DFT results

We ran GGA-PBEsol on UFeGa$_{5}$ (I4/mmm) and found that its V/N is 16.7 Å^3/atom.
We ran PET-MAD-S 1.6 (machine-learned potential) on CsTcF6 (R-3m) (remark: without LO-TO splitting) and found that its maximum zone-center phonon frequency (no LO-TO splitting) is 645 cm⁻¹.
When 4H-SnS$_{2}$ (P6$_{3}$mc) is calculated with TASK, the absorption edge at α = 10 μm⁻¹ is 3.398 eV, the optical reflectivity at a wavelength of 589 nm is 20.51 %, the real part of the complex refractive index at 589 nm is 2.655, the extinction coefficient at 589 nm is 0.000, the real part of the complex refractive index at 193 nm is 3.260 and the extinction coefficient at 193 nm is 1.353. Measurements on SnS2 (P-3m1) find a refractive index of 2.16 (along c).
We ran r²SCAN on Sc$_{3}$As$_{2}$Se (P$\bar{3}$m1) and found that its lattice parameter a is 3.875 Å, its lattice constant c is 9.506 Å, its D$_{calc}$ is 4.885 g/cc, its mean NN distance is 2.710 Å, its minimum distance from Sc to its nearest neighbors is 2.677 Å and its first-shell Sc bond distance (max.) is 2.812 Å.
We ran rev-vdW-DF2 on cyclohexasulfur (S) (P = 1 GPa) and found that its lowest optical-branch frequency at the BZ center (negative for an imaginary mode) is 111.7 cm⁻¹.
When Pd$_{2}$Co$_{3}$Pt$_{2}$Ni (I$\bar{4}$m2) is calculated with HSE12, the average DOS within approximately ±0.2 eV of the Fermi level is 0.312 states/eV per atom, the spin polarisation in the vicinity of the Fermi level is -40.03 % and the max. atomic spin moment m$_{s}$ is 2.496 Bohr magnetons.
We ran CAM-B3LYP on PtS (P4$_{2}$/m) (+2% biaxial strain parallel to (100)) and found that its calculated electronic band gap is 3.89 eV. In the lab, unstrained PtS (P42/mmc) shows an optical gap of 0.8 eV (298 K).
When ordered LuTe$_{0.5}$S$_{0.5}$ (P6$_{3}$/mmc) is calculated with LAK (remark: doubtful: it includes the strain energy of another functional's geometry), the E$_{form}$ is -1.54 eV atom⁻¹.
When C$_{5}$H$_{4}$F$_{2}$OS$_{2}$ (C2/c) is calculated with SevenNet-0+D3(BJ) (machine-learned potential), the E$_{form}$ is -0.48 eV atom⁻¹.
We ran M08-SO on CsFeO$_{6}$I (P312) (P = 5 GPa) and found that its total magnetic moment per atom is 0.22 μ_B/atom.
When Al$_{4}$Zr$_{2}$C$_{5}$ (R$\bar{3}$m) (-0.75% biaxial strain parallel to (10$\bar{1}$0)) is calculated with MACE-MPA-0 (machine-learned potential), the V/N is 12.1 Å^3/atom. When unstrained Al4Zr2C5 (R3m) is measured, the volume is 11.86 Å³/atom (diffraction).
When Hf2Ni4ZnGa (P312) is calculated with r²SCAN, the E$_{form}$ is -0.53 eV atom⁻¹.
When K$_{2}$SnAs$_{2}$ (Ibam) (+0.8% [010] uniaxial strain) is calculated with r²SCAN, the V/N is 34.1 Å^3/atom.
We ran r²SCAN on LaGd$_{3}$Cd$_{12}$ (P$\bar{6}$m2) and found that its V/N is 24.2 Å^3/atom.
We ran HSE on Hf$_{2}$Co$_{3}$NiSi$_{4}$ (C222) and found that its calculated electronic band gap is 0.00 eV.
We ran HSEsol on Pt$_{2}$ZnAl$_{2}$ (P$\bar{3}$m1) (P = 8 GPa) and found that its calculated electronic band gap is 0.00 eV.
We ran r²SCAN+rVV10 on CBr$_{2}$Te$_{4}$ (Pna2$_{1}$) and found that its V/N is 32.3 Å^3/atom.
We ran HSE on Ag$_{5}$Sn (R32) (remark: doubtful: it includes the strain energy of another functional's geometry) and found that its E$_{form}$ is -0.02 eV atom⁻¹.
When IrGe (Pnma) is calculated with GGA-PBEsol, the average DOS within approximately ±0.2 eV of the Fermi level is 0.578 states/eV per atom.
When Eu3SnZnTe5 (R3m) (at 1 GPa) is calculated with r²SCAN, the total magnetic moment per atom is 2.10 μ_B/atom.
When MgCu$_{2}$SiTe$_{4}$ (I$\bar{4}$2m) is calculated with TASK, the reciprocal of the direction-averaged inverse hole effective mass is 0.373 m_e.
When Sc$_{2}$O (P6$_{3}$mc) is calculated with r²SCAN, the average DOS within approximately ±0.2 eV of the Fermi level is 0.900 states/eV per atom.
We ran r²SCAN+D3(BJ) on Hf$_{2}$Ti$_{2}$SnS$_{10}$ (C2/m) (+1.6% biaxial strain parallel to (100)) and found that its electron effective mass is 0.77 m_e.
When Nb3Ru4In (R-3m) is calculated with HSE12s, the lowest optical-branch frequency at the BZ center (negative for an imaginary mode) is 108.8 cm⁻¹.